DD-RSH-CAM gives CuC4N6 (P42/mnm) (on the lattice of MnC4N6) a maximum local spin moment of 0.873 μB. When unstrained CuC4N6 (Pnnm) is measured, the ordered moment is 1.05 μB (powder, for Cu).

PET-OMat-S (machine-learned potential) gives Zr$_{2}$V$_{3}$Cu (R$\bar{3}$m) a min. optical phonon freq. at Γ (imag. as negative) of 142.1 cm^-1.